Calculated properties

Zn3PbSe2Te2 (Pm) by PBE → E_f -0.47 eV atom⁻¹
NiPdPtRu (Pmmm) by PBEsol → E_f 0.13 eV atom⁻¹
IrAl (Pnma) by r²SCAN → E_f -0.72 eV atom⁻¹ [lab value: IrAl (Pm-3m): formation enthalpy -185.5 kJ/mol, or -0.9613 eV/atom (powder, direct synthesis calorimetry)]
WTiS2Se2 (P-6m2) by LDA → E_f -0.97 eV atom⁻¹
Al3In3PAs5 (P3m1) by PET-OMat-S (machine-learned potential) → E_f -0.34 eV atom⁻¹
rock salt TiN (Fm-3m) by PBE+SOC → E_f -1.72 eV atom⁻¹ [lab value: formation enthalpy -336 kJ/mol (NaCl type, 298 K)]
TaNbW2 (C2/m), C2/m order with 44% unlike pairs by PET-OMAD-S (machine-learned potential) → E_f -0.04 eV atom⁻¹
Sb2Se2Te, sheet by PBE (remark: doubtful: it includes the strain energy of another functional's geometry) → E_f -0.21 eV atom⁻¹